First-principles data

GGA-PBE run on CaMg₂As₂ [P3̄m1], ε_biax = +1.6% in the (0001) plane finished: computed band gap = 1.14 eV
vdW-DF-C09 run on AuAg₂Br₃ [Cmcm] finished: formation energy = -0.46 eV/atom
LDA run on MnNiP [P6̄2m] finished: density of states within about 0.2 eV of the Fermi level = 0.658 states/eV per atom, spin polarisation near the Fermi level = -55.36 %, largest spin moment on one atom = 2.096 μB
GGA-PBEsol run on La₂AlNiO₆ [P4/mmm], ε_biax = +1% in the (001) plane finished: lattice constant a = 3.834 Å, lattice constant c = 7.471 Å, density = 6.947 g/cm³, mean distance to the nearest neighbour = 2.043 Å, shortest distance from O to its first shell of neighbours = 1.859 Å, longest distance from O to its first shell of neighbours = 1.917 Å
AM05 run on Zr₂Ni [I4/mcm], external pressure of 6 GPa finished: computed band gap = 0.00 eV [lab value: Zr2Ni (I4/mcm) at ambient pressure: band gap 0 eV (a metal, no gap)]
GGA-PBE run on B2 HfPt (remark: doubtful) finished: mean Fermi velocity = 6.324 10⁵ m/s
Stillinger-Weber (force field) run on ordered Cd₀.₆₂₅Zn₀.₃₇₅Te [Cm] finished: lowest optical phonon at the zone centre (negative if imaginary) = 37.13 cm⁻¹
LDA run on HfMoO₄ [P2₁] finished: formation energy = -3.06 eV/atom
r²SCAN run on Co₂CuPtAl₄ [P1], +0.8% [001] uniaxial strain finished: volume = 12.8 Å³/atom
HSE run on KRbCd₂O₃ [R3̄m], external pressure of 3 GPa finished: computed band gap = 0.20 eV
GGA-PBEsol run on ε-FeSi-type NiSi finished: volume = 11.2 Å³/atom [lab value: NiSi (Pnma): volume 12.09 Å³/atom (diffraction)]
PBE+D3(BJ) run on Sn4SSe5Te2 [P3m1] finished: volume = 26.3 Å³/atom
HSE run on CdI₂, 2D form, in-plane ε_xx = ε_yy = +0.75% finished: computed band gap = 3.54 eV
GGA-PBEsol run on NbW₂MoSi₈ [Cmmm], ε_biax = +1.5% in the (100) plane (remark: doubtful: the average over energy may be far from the value at the Fermi level itself, and can even change the other way) finished: density of states within about 0.4 eV of the Fermi level = 0.243 states/eV per atom
PET-MAD-S 1.6 (machine-learned potential) run on D03 Mg₃La (remark: without LO-TO splitting) finished: highest zone-center phonon = 227 cm-1
GGA-PBE run on Ca₂Mg₄AsBi₃ [Cm], +2.4% [001] uniaxial strain finished: lattice constant a = 17.20 Å, lattice constant b = 4.655 Å, lattice constant c = 8.311 Å, density = 4.997 g/cm³, mean distance to the nearest neighbour = 2.919 Å, shortest distance from As to its first shell of neighbours = 2.751 Å
r²SCAN run on TaVS₅ [I4mm], keeping the TaNbS₅ lattice finished: density of states within about 0.2 eV of the Fermi level = 0.617 states/eV per atom
GGA-PBEsol run on ordered PdTe₀.₅Se₀.₅ [P6̄m2], external pressure of 2 GPa finished: lattice constant a = 4.245 Å, lattice constant c = 17.48 Å, density = 7.658 g/cm³, mean distance to the nearest neighbour = 2.499 Å, shortest distance from Te to its first shell of neighbours = 2.451 Å, longest distance from Te to its first shell of neighbours = 2.582 Å
GGA-PBE run on delafossite AgTaN₂ [R3̄m], ε_biax = -1% in the (0001) plane finished: hole mass (harmonic mean over directions) = 0.337 m_e, energy relative to the unstrained cell = 3.483 meV/atom, mean in-plane stress, positive in tension = -3.981 GPa
GGA-PBE run on MnCoB₂ [Pmn2₁], -2.4% [001] uniaxial strain finished: magnetic moment = 0.48 μB/atom [lab value: unstrained Co0.5Mn0.5B (alloy, Pnma): saturation moment per atom 0.4245 μB (VSM)]
r²SCAN run on YGaAl₂N₄ [Pm] finished: density = 4.488 g/cm³, mean distance to the nearest neighbour = 1.929 Å, lattice constant a = 5.269 Å, lattice constant b = 3.283 Å, lattice constant c = 5.747 Å, β of the conventional cell = 90.72 °
PBEsol+SOC run on HfTaSe4, sheet, +1.5% biaxial strain in its plane finished: density of states within about 0.2 eV of the Fermi level = 0.419 states/eV per atom
SevenNet-0+D3(BJ) (machine-learned potential) run on Li₃SrGaTe₄ [P4̄3m] finished: formation energy = -0.70 eV/atom
r2SCAN+SOC run on double perovskite Ba₂CaTeO₆ finished: electron effective mass = 0.48 m_e
HSE06@PBE run on WSeTe [P6̄m2] finished: computed smallest direct gap = 1.250 eV
GGA-PBE run on RhCuAl₄ [I422], +1% [110] uniaxial strain finished: lattice constant a = 6.059 Å, lattice constant c = 5.045 Å, density = 4.920 g/cm³, mean distance to the nearest neighbour = 2.571 Å, shortest distance from Rh to its first shell of neighbours = 2.523 Å, longest distance from Rh to its first shell of neighbours = 2.603 Å
SevenNet-0 (machine-learned potential) run on HfVO4 [Pc] finished: bulk modulus = 189 GPa
r²SCAN run on Zr₃Ge₃N₈ [C2], ε_biax = +1% in the (100) plane finished: hole mass (harmonic mean over directions) = 1.044 m_e, energy relative to the unstrained cell = 1.247 meV/atom, mean in-plane stress, positive in tension = 1.639 GPa
rev-vdW-DF2 run on ordered Mo₀.₅W₀.₅Se₂ [P6̄m2] finished: volume = 20.6 Å³/atom
PBE+U run on Rb₂CaMnF₆ [P4/mmm] finished: formation energy = -3.38 eV/atom
LDA run on YIn₃N₄ [Cmmm] finished: formation energy = -0.73 eV/atom
GGA-PBEsol run on VFe₂Co [P4/mmm], -0.75% [100] uniaxial strain (remark: doubtful) finished: lattice constant c = 5.449 Å, density = 8.270 g/cm³, mean distance to the nearest neighbour = 2.435 Å, shortest distance from Co to its first shell of neighbours = 2.440 Å, longest distance from Co to its first shell of neighbours = 2.873 Å, mean transverse strain = 0.268 %